Computed values

We ran HISS on a (010) surface slab of Cd2HgTe3 (about 14 Å thick ({110} on the underlying cubic axes), with S for the outermost Te) and found that its calculated direct gap E_g,dir is 1.611 eV. When the (110) surface of AgAsO3 (space group C2/m) (12.2 Å film) is calculated with HSE06, the calculated direct gap E_g,dir is 2.285 eV. We ran HISS on the (100) surface of NaAuO2 (space group Cmcm) (5.4 Å film) and found that its calculated direct gap E_g,dir is 3.702 eV. When a (0001) slab of SrAg2S2 (space group No. 164) (20.7 Å film) is calculated with LAK, the calculated direct gap E_g,dir is 1.442 eV. When Pb3CdS2Se2 (space group No. 166) is calculated with HISS+SOC, the calculated direct gap E_g,dir is 0.789 eV. We ran HSE06 on a (100) slab of BaZrN2 (space group No. 129) (6.2 Å film) and found that its calculated direct gap E_g,dir is 1.825 eV. Measurements on bulk BaZrN2 (P4/nmm) find a smallest direct gap of 1.99 eV (298 K, diffuse reflectance). When a (001) film of ZrS2 (about 13 Å thick, with O for the outermost S) is calculated with HSE06, the calculated direct gap E_g,dir is 1.335 eV. When a (11-20) slab of HgGa4P4Se (space group No. 160) (3.9 Å film) is calculated with PBEsol, the calculated direct gap E_g,dir is 1.660 eV.